- delafossite LaCuO2 (space group R-3m), -1.6% biaxial strain in the (10-10) plane: r²SCAN+D4 (remark: doubtful) hole conductivity effective mass (directional harmonic mean) 1.958 m_0
- Cd3SeTe2 (space group I-4m2): DFT (PBEsol) computed energy gap 0.5 eV
- Hf6NiAs2 (space group P-62m), keeping the Ti6NiAs2 lattice: DFT (PBEsol) mean nearest-neighbour distance 2.539 Å, average distance from the Hf site to the atoms in its nearest-neighbour shell 2.816 Å
- CaEuFe4Si4 (space group Cmmm), -3% equibiaxial strain in (010): DFT (PBEsol) longest Fe–X distance (X = first-shell neighbor) 2.261 Å, (010) out-of-plane strain 4.027 %
- Al5NPAs3 (space group R3m): GFN1-xTB (tight binding) mean atomic volume 20 A^3/atom
- Fe2PtAu3Ir2 (space group Pmmm), +0.8% equibiaxial strain in (010): r2SCAN meta-GGA N(E) within ~0.2 eV of E_F 0.685 states/eV per atom, degree of spin polarisation around E_F -48.50 %, largest local spin magnetic moment μ_spin 3.441 Bohr magnetons
- α-cristobalite SiO2 (space group P41212): optB86b-vdW mean atomic volume 13 A^3/atom [lab value: volume = 14.27 Å³/atom (diffraction)]
- NaHSe (space group P21/m), under +1.5% shear between [001] and [010]: r2SCAN meta-GGA conduction-band effective mass 0.30 m_0
- CoPtNi2Si4 (space group Amm2), Amm2 order with 60% unlike pairs: r2SCAN meta-GGA N(E) within ~0.4 eV of E_F 0.339 states/eV per atom, relative energy vs. the I4mm ordering with 100% heteroatomic pairs -0.034 meV atom⁻¹
- Sn3NbN (space group Pm-3m): MS0 N(E) within ~0.2 eV of E_F 0.562 states/eV per atom
- Sc6N (space group P-31m): MACE-MPA-0 (machine-learned potential) (remark: without LO-TO splitting) highest-frequency Γ mode without LO–TO splitting 404 cm-1
- ZrV2S (space group Cmcm), on the lattice of ZrTi2S: optB88-vdW N(E) within ~0.2 eV of E_F 0.643 states/eV per atom